First-principles data

Q: What does r2SCAN+rVV10 give for the (001) La<sub>3</sub>Mg<sub>7</sub>Sn<sub>4</sub> surface [C2/m, no. 12]?
A: The surface energy is 0.95 J/m2.

Q: What does HSE06 with spin-orbit coupling where it matters, averaged at 300 K, over all directions give for Al<sub>2</sub>GeSe [I-42d, no. 122]?
A: The mean hole mass in HSE06 is 0.63 mₑ.

Task: estimate the r2SCAN result for HfTa<sub>3</sub>N<sub>6</sub> [P2<sub>1</sub>/m, no. 11].
Answer: surface energy of the lowest termination of the easiest face 1.09 J/m² and work function of the lowest termination of the easiest face 4.76 eV

Q: What does r2SCAN give for the (32-54) Ba<sub>3</sub>Cr<sub>2</sub>S<sub>6</sub> surface [R-3c, no. 167]?
A: The surface energy is 0.65 J/m2.

Q: What does r2SCAN give for the (11-20) CaAcIn surface [P6<sub>3</sub>/mmc, no. 194]?
A: The work function is 3.16 eV.

Q: What does r2SCAN give for the (0001) surface of PdAg6 [R-3m]?
A: The surface energy is 1.06 J/m2.

Q: What does r2SCAN+D4 give for SbTeI [P3m1, no. 156]?
A: The volume is 36.9 Å³/atom.
When SbTeI (C2/m) is measured, the volume is 34.63 Å³/atom (diffraction).

Q: What does HSEsol give for BaW<sub>2</sub>O<sub>6</sub> [Cmcm, no. 63]?
A: The volume is 13.7 Å³/atom.

Q: What does r2SCAN+rVV10 give for CaZn<sub>2</sub>F<sub>6</sub> [P-31m, no. 162]?
A: The shear modulus is 32 GPa and the Young's modulus is 85 GPa.

Q: What does HSE06+D3 give for Ga<sub>4</sub>SnSb<sub>2</sub>Se [I-42m, no. 121]?
A: The formation energy is -0.21 eV/atom.

Q: What does r2SCAN+rVV10 give for the (12-32) rhombohedral Hg surface?
A: The surface energy is 0.51 J/m2.

Q: What does rev-vdW-DF2 give for DySbTe<sub>3</sub> [P2/m, no. 10] (remark: with spin-orbit coupling)?
A: The energy above competing phases is 41 meV/atom.

Q: What does r2SCAN give for rhodium dissolved at low concentration in ordered Hf<sub>0.75</sub>Ti<sub>0.25</sub>N [R-3m, no. 166]?
A: The heat of solution of Rh is 1.83 eV, the heat of solution of Rh at saturation is 2.34 eV and the change of volume by one atom of Rh is 3.2 Å³.

Q: What does r2SCAN give for the (112) Cu<sub>2</sub>HgSnS<sub>4</sub> surface [I-42m, no. 121]?
A: The surface energy is 0.44 J/m2.

Q: What does r2SCAN give for Ca6Pd5 [C2/m]?
A: The bulk modulus is 41 GPa.

Q: What does r2SCANh give for Bi<sub>7</sub>ScTi<sub>16</sub>O<sub>44</sub> [P1, no. 1]?
A: The calculated band gap with spin-orbit coupling is 3.46 eV, the density is 6.03 g/cm³ and the energy above competing phases is 19 meV/atom.